Simulation summary

Calculations on In₃GaSe₃S [Cm, no. 8] (under 2 GPa) with HSE06+D3(BJ) yield a cell volume per atom of 25.0 Å³ per atom.

Calculations on Be4Si3CN8 [C2] with PET-MAD-S 1.6 (machine-learned potential) yield a cell volume per atom of 8.1 Å³ per atom.

Calculations on HfPbSe₃Te [P3m1, no. 156] ((0001) in-plane biaxial strain of +0.8%) with r²SCAN+D3(BJ) yield a cell volume per atom of 28.3 Å³ per atom.

Calculations on Cr3Si-type Nb₃Si (under uniaxial strain of +1% in the [110] direction) with DFT (r2SCAN) yield a cell volume per atom of 16.6 Å³ per atom. In the lab, unstrained Nb3Si (Pm-3m) shows a volume of 18.79 Å³/atom (diffraction).

Calculations on ordered CuIn₀.₅Ga₀.₅ [P4/mmm, no. 123] with MACE-MPA-0 (machine-learned potential) yield a cell volume per atom of 16.0 Å³ per atom.

Calculations on Cd₄SSe₂Te [R3m, no. 160] ((101̄0) in-plane biaxial strain of +2%) with HISS yield a cell volume per atom of 29.6 Å³ per atom.

With DFT (LDA), we obtain for LaYGeSe [R3m] a cell volume per atom of 25.6 Å³ per atom.

With r²SCAN+D3(BJ), we obtain for wolframite-type magnesium molybdate a cell volume per atom of 10.8 Å³ per atom. Experiment gives MgMoO4 (C2/m) a volume of 13.23 Å³/atom (293 K, diffraction).

With hybrid DFT (HSE06), we obtain for Ta₂NbRu [P4/mmm, no. 123] ((100) in-plane biaxial strain of -2.25%) a cell volume per atom of 16.2 Å³ per atom.

With DFT (PBEsol), we obtain for CaIn2PbCl6 [R3] a cell volume per atom of 30.9 Å³ per atom.

Calculations on NaLiCuPS₄ [I4̄, no. 82] with DFT (LDA) yield a cell volume per atom of 18.4 Å³ per atom.

Calculations on Ta2SiGe [Cmmm] with DFT (r2SCAN) yield a cell volume per atom of 16.2 Å³ per atom.